Compound	Space group	Theory	Mean atomic volume [Å³/atom]	experimental value
tetragonal Co2Pt8As	P4/mmm, No. 123	r²SCAN	15.3	-
orthorhombic Ca2Sn	-	GGA-PBE	32.1	-
tetragonal HfNbIr3Zn	P4/nmm, No. 129	r²SCAN	15.6	-
silver subfluoride (Ag2F)	P-3m1, No. 164	r²SCAN	14.8	volume 14.56 Å³/atom (diffraction)